Compound & Space group & System & Method & Remark & Result & experimental value \\
\hline
InCl3 & - & 2D form & DFT-PBE & - & ionization potential (IP) 8.19 eV & - \\
InBN2 & Cm & - & DFT (LDA) & doubtful: it includes the strain energy of another functional's geometry & ΔE_f -0.42 eV atom⁻¹ & - \\
Pb5Hf4ZrO15 & Cmm2 & - & DFT-PBE & - & ΔE_f -2.54 eV atom⁻¹ & - \\
TaCuAl & Cmmm, no. 65 & - & DFT-PBEsol & - & calculated band-gap energy 0.00 eV & - \\
Mn2PtNi9 & P4/mmm, no. 123 & - & DFT-PBE & - & N(E) within ~0.4 eV of E_F 1.217 states/eV per atom; spin polarisation of the electronic states near the Fermi level -26.19 %; largest single-site spin moment (m_max) 3.356 μB & - \\
CoNiSn2 & Pnnm, no. 58 & - & BLYP & - & N(E) within ~0.2 eV of E_F 0.679 states/eV per atom & - \\
Co8Si3Ge & Pm & +1.5% biaxial strain in the (001) plane & RPBE & - & magnetic moment per atom 0.34 Bohr magnetons per atom & - \\
hexagonal YAlO3 & P6_3/mmc, no. 194 & - & MACE-MPA-0 (machine-learned potential) & - & cell volume per atom 12.1 Å³/atom & volume = 12.34 Å³/atom (diffraction) \\
InAlAsSb & R3m & -1.5% uniaxial strain along [0001] & PET-OMAD-S (machine-learned potential) & - & lowest zone-center optical phonon frequency (negative if imaginary) 41.67 cm-1 & - \\
ordered W0.5Mo0.5Te2 & P-6m2, no. 187 & - & rev-vdW-DF2 & - & ΔE_f -0.12 eV atom⁻¹ & - \\
51R-SiC & R3m, no. 160 & - & DFT-r2SCAN & - & calculated band-gap energy 2.37 eV & SiC (α, P63mc): band gap = 3.1 eV (300 K) \\
Sn2GePb5 & Pmm2, no. 25 & - & DFT-PBEsol & - & cell volume per atom 36.7 Å³/atom & - \\
Ba2ScSbS6 & Fm-3m, no. 225 & - & DFT (LDA) & - & cell volume per atom 23.7 Å³/atom & - \\
ordered CdS0.5Se0.5 & Cm, no. 8 & ordered Cm structure with 44% unlike-atom pairs & PET-OMAD-S (machine-learned potential) & - & cell volume per atom 26.4 Å³/atom & - \\
Mo3InS3 & P6_3/m, no. 176 & - & DFT (LDA) & - & c44 29.35 GPa; ν_H 0.259; aggregate compressional wave velocity V_P 3.637 km s⁻¹; transverse wave speed c_T in a polycrystalline solid 2.074 km s⁻¹; Debye temperature from elastic constants 259.7 K & - \\
Zr5CN4 & C2/m & +3% biaxial strain in the (100) plane & DFT-PBEsol & - & cell volume per atom 12.5 Å³/atom & - \\